GFN1-xTB (tight binding) run on CdPt7 (Fm-3m) finished: bulk elastic modulus = 186 GPa
PBE run on TiSiO4 (Cmmm), -2% biaxial strain in the (001) plane (remark: doubtful) finished: static dielectric constant = 80.8 [experimental value: Ti0.5Si0.5O2 (alloy): static permittivity 23 (sol-gel film calcined at 600 C, 0.5 kHz to 13 MHz, approximate)]
LDA run on Sr2ZrLaO6 (Fm-3m) finished: average DOS within approximately ±0.2 eV of the Fermi level = 0.582 states/eV per atom
HSE06@PBE run on α-Hg2MoO4, +2.4% strain applied along the [001] axis finished: computed smallest direct gap = 2.705 eV
MS2 run on L12 Pt3Sn (Pm-3m) finished: average DOS within approximately ±0.2 eV of the Fermi level = 0.309 states/eV per atom, mean Fermi speed = 3.046 10⁵ m/s
PBEsol run on CaMgS2 (Imma) finished: energy per atom referenced to the R-3m atomic arrangement = 22.39 meV atom⁻¹
r2SCAN+D3(BJ) run on BPS4 (I222), +2.4% biaxial strain in the (001) plane finished: strain energy per atom = 6.542 meV atom⁻¹, mean biaxial stress (tension positive) = 2.096 GPa
LDA run on InGa5N6 (Cm) finished: computed smallest direct gap = 1.165 eV
rVV10 run on rock-salt CsF (Fm-3m) finished: computed band gap = 5.12 eV [experimental value: band gap 9.9 eV (rocksalt)]
Stillinger-Weber (force field) run on 8H-ZnS (P63mc), -3% biaxial strain in the (0001) plane finished: volume = 19.3 Å³ per atom [experimental value: unstrained ZnS (8-layer polytype, P63mc): volume 19.71 Å³/atom (diffraction)]
PBEsol run on CoCu (P-6m2), +1% uniaxial strain along [11-20] finished: net magnetic moment μ = 0.77 Bohr magnetons per atom
PBE0 run on Ga5PAs4 (I-4), +1.5% (001) biaxial strain, out-of-plane dimension fixed finished: computed band gap = 1.62 eV [experimental value: unstrained Ga5PAs4 (alloy, F-43m): band gap 1.62 eV (300 K)]
r2SCAN run on Cd2SeTe (P3m1) finished: volumetric mass density = 5.598 g/cm3, avg. NN distance r_NN = 2.704 Å, unit cell dimension a = 4.487 Å, c = 7.340 Å, minimum Cd–neighbor distance d_min = 2.657 Å
r2SCAN run on TaTiWC3 (I4mm) finished: average DOS within approximately ±0.2 eV of the Fermi level = 0.304 states/eV per atom
PBEsol run on NaLiPd6 (C2/m), (001)-plane biaxial strain: -2% finished: volume = 14.4 Å³ per atom
PET-OMat-S (machine-learned potential) run on Al2B3Sb5 (R3m) finished: heat of formation = 0.34 eV/atom